Task: estimate the HSE06@PBE result for monoclinic ordered Ga0.875Al0.125As (Cm) (ε_biax = +2% in the (100) plane) (remark: doubtful: the step to a band edge, which was taken from another method's bands, may not hold here).
Answer: calculated band gap 0.0 eV

Q: What does MACE-MPA-0 (machine-learned potential) give for hexagonal FeRbCl3 (P6_3/mmc) (ε_biax = +2% in the (0001) plane)?
A: The energy relative to the unstrained cell is 1.907 meV/atom and the mean in-plane stress, positive in tension is 0.515 GPa.

Q: What does DFT-LDA give for trigonal Zn2MgO3 (P3m1) (ε_biax = +1.5% in the (0001) plane)?
A: The energy relative to the unstrained cell is 3.088 meV/atom and the mean in-plane stress, positive in tension is 2.790 GPa.

Task: estimate the non-SCC DFTB (tight binding) result for orthorhombic SiO2 (Fddd) (ε_biax = -0.5% in the (001) plane).
Answer: volume 13 Å³/atom
Experimentally, unstrained SiO2 (P3221) has a volume of 12.56 Å³/atom (diffraction).

Q: What does GGA-PBEsol give for LiNbO3 (Pna21) (+2.4% biaxial strain in the (001) plane)?
A: The longest distance from Li to its first shell of neighbours is 2.748 Å and the strain normal to the (001) plane is -1.551 %.

Task: estimate the SCAN result for monoclinic CoNiB2 (P2_1/m) (ε_[100] = -1.5%, uniaxial).
Answer: density of states within about 0.2 eV of the Fermi level 0.446 states/eV per atom

Q: What does DFT-LDA give for hexagonal Ba3SSe2 (P-6m2)?
A: The mean electron mass is 0.62 m_e.

Task: estimate the PBE0@PBE result for orthorhombic ordered Ge0.5Si0.5O2 (Cmmm) (ε_biax = +3% in the (001) plane).
Answer: calculated band gap 5.4 eV

Q: What does GGA-PBEsol give for cubic NbPbO3 (Pm-3m)?
A: The density of states within about 0.2 eV of the Fermi level is 0.378 states/eV per atom.

Task: estimate the PET-OMAD-S (machine-learned potential) result for SrMg2 (I4/mmm).
Answer: volume 31 Å³/atom
In the lab, SrMg2 (P63/mmc) shows a volume of 31.40 Å³/atom (diffraction).

Task: estimate the mBJ result for monoclinic Ga3BAs3Sb (Cm) (remark: doubtful: the gap is so narrow that the bands may be crossed or inverted).
Answer: calculated smallest direct gap 0.133 eV

Task: estimate the DFT-LDA result for rutile VO2 (P4_2/mnm) (ε_[100] = -2%, uniaxial).
Answer: density of states within about 0.2 eV of the Fermi level 0.661 states/eV per atom, spin polarisation near the Fermi level 45.97 % and largest spin moment on one atom 0.852 μB